Calculated properties

double perovskite Ba$_2$LiOsO$_6$, biaxially strained by +1.5% in the (111) plane | GGA-PBE | volume: 14.1 Å³/atom [lab value: unstrained Ba2LiOsO6 (Fm-3m): volume 13.31 Å³/atom (diffraction)]
tetragonal SrTiO3 (space group I4/mcm) | DFT-LDA | volume: 11.5 Å³/atom [lab value: volume 11.84 Å³/atom (diffraction)]
tetragonal K$_2$TaSbO$_6$ (space group #123) | MACE-MPA-0 (machine-learned potential) | shear modulus (Hill average): 109.8 GPa | Young's modulus (Hill average): 266.9 GPa | Poisson's ratio (Hill average): 0.216 | longitudinal speed of sound in a polycrystal: 7.066 km/s | transverse speed of sound in a polycrystal: 4.253 km/s | elastic Debye temperature: 594.7 K
WMoSe2Te2 (space group P3m1), +2.25% biaxial strain in the (0001) plane | r²SCAN | computed smallest direct gap: 1.072 eV
rhombohedral Fe$_2$MnAsO$_6$ (space group #146) | PBE+U | largest spin moment on one atom: 4.600 μB
tetragonal ordered AlP$_{0.8}$As$_{0.2}$ (space group #82), +2.4% axial strain along [001] at fixed cross-section | r²SCAN | mean distance to the nearest neighbour: 2.396 Å | shortest distance from Al to its first shell of neighbours: 2.388 Å | longest distance from Al to its first shell of neighbours: 2.462 Å
trigonal Li$_2$RhScO$_4$ (space group #164), pressurized to 7.5 GPa | GGA-PBEsol | change in volume: -5.042 %
trigonal Ga$_3$P$_2$As (space group #156) | r²SCAN | formation energy: -0.49 eV/atom
orthorhombic Pb$_5$Hf$_4$ZrO$_{15}$ (space group #35), +2% biaxial strain in (001), no Poisson relaxation | GGA-PBE | computed band gap: 2.31 eV
trigonal YLuO$_3$ (space group #156) | GGA-PBE | formation energy: -3.58 eV/atom
Nb2S2SeTe (space group P3m1), P3m1 order with 31% unlike pairs | PBE+D3(BJ) | lattice constant a: 3.404 Å | lattice constant c: 12.48 Å | density: 6.049 g/cm³ | mean distance to the nearest neighbour: 2.538 Å
orthorhombic V$_2$RhCoGe$_2$ (space group #31) | GGA-PBEsol | volume: 13.3 Å³/atom
monoclinic CaPbHfTiO$_6$ (space group #6), pressurized to 3 GPa | r²SCAN (remark: doubtful: the cells may differ in a second way, such as a distortion that only some of them made, so their differences needn't come from the stated change) | hole mass (harmonic mean over directions): 1.021 m_e
WMoSeTe$_3$, 2D sheet | rVV10 (remark: doubtful) | electron affinity: 3.71 eV
hexagonal TaSe$_2$ (space group #194), at the lattice parameters of TaS$_2$ | DFT-LDA | lowest optical phonon at the zone centre (negative if imaginary): 56.71 cm⁻¹
tetragonal CuGaS$_2$ (space group #123), uniaxial [001] strain of -2.4% | r2SCAN+rVV10 | lowest optical phonon at the zone centre (negative if imaginary): -38.88 cm⁻¹